orthorhombic sodium tantalum niobium oxide (Na2TaNbO6) (Imm2) by r²SCAN+rVV10 -> computed smallest direct gap 2.644 eV
orthorhombic Al8P5As3 (Amm2), on the lattice of Al8P5Sb3 by DFT (LDA) -> computed smallest direct gap 1.482 eV
triclinic C3H5N9 (P-1), -1.5% biaxial strain in the (001) plane by evGW0@r²SCAN -> computed smallest direct gap 6.956 eV
monoclinic KInP2S7 (C2), at 2 GPa by evGW@r²SCAN -> computed smallest direct gap 4.074 eV
Ge2SeTe, sheet, +1.5% biaxial strain in its plane by GW (G0W0@r²SCAN) -> computed smallest direct gap 1.326 eV
monoclinic C4H4Cl2HgN2O (P21/c), at 1.5 GPa by DSH+SOC -> computed smallest direct gap 5.771 eV
triclinic C6H12N4O8Si (P-1) by DFT-PBEsol -> computed smallest direct gap 3.343 eV
Ge4SSe3 (Pm), -2% uniaxial strain along [010] by mBJ -> computed smallest direct gap 1.198 eV
SrZnO2 (R-3m) by DSH -> computed smallest direct gap 5.860 eV [observed: SrZnO2 (Pnma): band gap 3.95 eV (nanostructure, optical absorption edge)]
monoclinic C2N4O4S3 (C2/c) by DSH -> computed smallest direct gap 4.262 eV
TiGeO4 (Cm) by DFT-r2SCAN -> computed smallest direct gap 3.264 eV
triclinic C20H10N2 (P-1), at 2 GPa by GW (G0W0@HSE06) -> computed smallest direct gap 2.280 eV
Li2MgBr4 (Cmmm), +1.6% uniaxial strain along [010], other dimensions held by GLLB-SC -> computed smallest direct gap 7.948 eV
orthorhombic CdZn4SeTe4 (Imm2) by r²SCANh -> computed smallest direct gap 2.075 eV
tetragonal BaCdAsF (P4/nmm) by DFT-HSE06 -> computed smallest direct gap 1.685 eV, hole mass (harmonic mean over directions) 0.414 m_e
triclinic KPH (P1), +3% uniaxial strain along [100], other dimensions held by CAM-B3LYP -> computed smallest direct gap 5.634 eV
cubic silver phosphide (Ag3P) (Pm-3m) by revTPSS -> computed smallest direct gap 1.189 eV
monoclinic Cd2HgS2Te (Cm) by B3LYP -> computed smallest direct gap 1.156 eV
AuGaSnSe4 (I-4) by evGW0@PBEsol -> computed smallest direct gap 1.206 eV
orthorhombic C3H5N3O8 (Cmc21), at 2 GPa by HISS -> computed smallest direct gap 6.488 eV
cubic tin oxide (SnO2) (Fd-3m) by HSE06@PBE -> computed smallest direct gap 3.649 eV [observed: SnO2 (tetragonal, P42/mnm): band gap 3.6 eV]
tetragonal strontium molybdenum oxide (Sr2MoO5) (I4mm) by DFT-HSE06 -> computed smallest direct gap 4.865 eV
orthorhombic Cs6O2ClBr (Cmmm), on the lattice of Rb6O2ClBr by DFT-HSE06 -> computed smallest direct gap 2.023 eV
cubic strontium calcium yttrium oxide (SrCaY4O8) (F-43m) by DD-r²SCANH -> computed smallest direct gap 6.906 eV
β-HgS (F-43m), +1.5% biaxial strain in the (001) plane, other dimensions held by DFT-HSE06 -> computed smallest direct gap 0.329 eV [observed: HgS (F-43m): optical gap 0.54 eV (film, absorption edge from transmission and reflection)]
monoclinic Sc4TeSe5 (C2), +1.2% uniaxial strain along [100] by DFT (LDA) -> computed smallest direct gap 0.904 eV
orthorhombic magnesium tin sulfide (Mg4Sn3S7) (Imm2), at 2 GPa by GW (G0W0@r²SCAN) -> computed smallest direct gap 1.060 eV
USbAsO6, nanosheet, +3% biaxial strain in its plane by r²SCAN+D3(BJ)+SOC -> computed smallest direct gap 2.024 eV
trigonal scandium indium aluminum nitride (Sc2In3AlN6) (P3m1) by DFT-HSE06 -> computed smallest direct gap 2.635 eV
triclinic C4H5N3O5 (P-1) by LMBJ -> computed smallest direct gap 3.170 eV
rhombohedral Bi3SbTe6 (R-3m) by DFT-HSE06 -> computed smallest direct gap 0.691 eV
tetragonal strontium zinc hydride (Sr2ZnH6) (I4/mmm) by sX-LDA -> computed smallest direct gap 3.324 eV